DFT results

compound & space group & system & functional & calculated band gap E_g [eV] & expt. \\
\hline
Mg2Pb2S5Sn & R3m & pressure: 2 GPa & SOGGA & 0.00 & - \\
ScNiCoIn & F-43m & on the lattice of ScIrCoIn & DFT (LDA) & 0.00 & - \\
B2BaO5Sr & P1 & - & RS-DDH & 7.53 & - \\
beta-lutetium disilicate & - & - & DD-r2SCANH & 8.26 & optical gap = 7.15 eV (10 K, exciton peak in synchrotron VUV luminescence excitation) \\
MnPt5 & Cmmm & (010) biaxial strain, ε_∥ = +2%, ε_⊥ = 0 & HISS & 0.00 & - \\
PbS2Se2Sn2Zn & P2/m & - & optB88-vdW & 0.00 & - \\
BCaIr & P-6m2 & - & HISS & 0.00 & - \\
Pd9AgAu2 & P-3m1 & - & hybrid DFT (HSE06) & 0.00 & - \\